First-principles data

B2 RhAl [Pm-3m] / r²SCAN / C$_{44}$: 122.4 GPa / T$_m$: 2649 K / polycrystalline Poisson's ratio ν (Hill average): 0.288 / v$_L$ (polycrystal): 6.620 km/s / polycrystalline transverse sound velocity: 3.609 km/s / θ$_D$^el: 507.1 K [experiment: melting point 2333 K (phase-diagram study by thermal analysis)]
KCuCl2 [P4/mmm] / SevenNet-l3i5 (machine-learned potential) / C$_{44}$: 8.75 GPa / polycrystalline Poisson's ratio ν (Hill average): 0.305 / v$_L$ (polycrystal): 3.815 km/s / polycrystalline transverse sound velocity: 2.020 km/s / θ$_D$^el: 232.5 K
LaBi [Fm-3m], on the lattice of LaSb / GGA-PBEsol / C$_{44}$: 15.21 GPa
CdHgTe$_2$ [P$\bar{4}$m2, tetragonal] / GGA-PBE / C$_{44}$: 18.82 GPa / polycrystalline Poisson's ratio ν (Hill average): 0.332 / v$_L$ (polycrystal): 2.851 km/s / polycrystalline transverse sound velocity: 1.431 km/s / θ$_D$^el: 144.3 K
Cu3Au-type Ni$_3$Pt / GGA-PBE / C$_{44}$: 123.2 GPa / largest atomic spin magnetic moment: 0.763 μB
Hg$_4$SeTe$_3$ [I$\bar{4}$2m, tetragonal] / Stillinger-Weber (force field) / C$_{44}$: 18.61 GPa / polycrystalline Poisson's ratio ν (Hill average): 0.346 / v$_L$ (polycrystal): 2.822 km/s / polycrystalline transverse sound velocity: 1.371 km/s / θ$_D$^el: 144.1 K
cinnabar CdTe, on the lattice of HgTe / SevenNet-0 (machine-learned potential) (remark: doubtful) / C$_{44}$: 9.50 GPa / polycrystalline Poisson's ratio ν (Hill average): 0.356 / v$_L$ (polycrystal): 2.905 km/s / polycrystalline transverse sound velocity: 1.373 km/s / θ$_D$^el: 143.2 K [experiment: unstrained CdTe (F-43m): longitudinal speed of sound 3.08 km/s, Debye temperature 160 K (calorimetric, limit T to 0 K); unstrained CdTe (zincblende, F-43m): Poisson's ratio 0.41, transverse speed of sound 1.7 km/s (300 K)]
CdBrI [P$\bar{4}$m2, tetragonal], on the lattice of HgBrI / DFT-LDA (remark: doubtful: it relaxed to a cell whose proportions differ from the given one's by over 8%) / C$_{44}$: 8.58 GPa
VSi$_5$C$_6$ [P$\bar{4}$m2, tetragonal] / PET-OMAD-S (machine-learned potential) / C$_{44}$: 127.7 GPa
ZnCdHgSe3 [P3m1] / GGA-PBEsol / C$_{44}$: 15.32 GPa / polycrystalline Poisson's ratio ν (Hill average): 0.357 / v$_L$ (polycrystal): 3.454 km/s / polycrystalline transverse sound velocity: 1.628 km/s / θ$_D$^el: 183.3 K
rock-salt HfN / GGA-PBEsol / C$_{44}$: 122.9 GPa / polycrystalline Poisson's ratio ν (Hill average): 0.258 / v$_L$ (polycrystal): 6.060 km/s / polycrystalline transverse sound velocity: 3.459 km/s / θ$_D$^el: 509.0 K [experiment: C44 150 GPa (rock salt), Poisson's ratio 0.25 (cubic), Debye temperature 291 K (NaCl type, 298 K, diffraction, X-ray Debye-Waller factors)]
CaZrP2 [R-3m] / MACE-MPA-0 (machine-learned potential) / C$_{44}$: 64.78 GPa / polycrystalline Poisson's ratio ν (Hill average): 0.209 / v$_L$ (polycrystal): 6.332 km/s / polycrystalline transverse sound velocity: 3.838 km/s / θ$_D$^el: 455.4 K
GaAlAsSb [P3m1, trigonal] / GGA-PBE (remark: doubtful) / C$_{44}$: 29.78 GPa / polycrystalline Poisson's ratio ν (Hill average): 0.314 / Vickers hardness H$_V$ from an empirical formula: 3.457 GPa / v$_L$ (polycrystal): 4.304 km/s / polycrystalline transverse sound velocity: 2.242 km/s / θ$_D$^el: 249.8 K
Cd2Zn2Se2TeS [P3m1] / PET-MAD-S 1.6 (machine-learned potential) / C$_{44}$: 16.67 GPa / polycrystalline Poisson's ratio ν (Hill average): 0.329 / v$_L$ (polycrystal): 3.835 km/s / polycrystalline transverse sound velocity: 1.935 km/s / θ$_D$^el: 217.5 K
LiMgP [P4/nmm, tetragonal] / GGA-PBEsol / C$_{44}$: 58.72 GPa
LiAgIn$_2$S$_4$ [I$\bar{4}$, tetragonal] / PET-OMat-S (machine-learned potential) / C$_{44}$: 24.36 GPa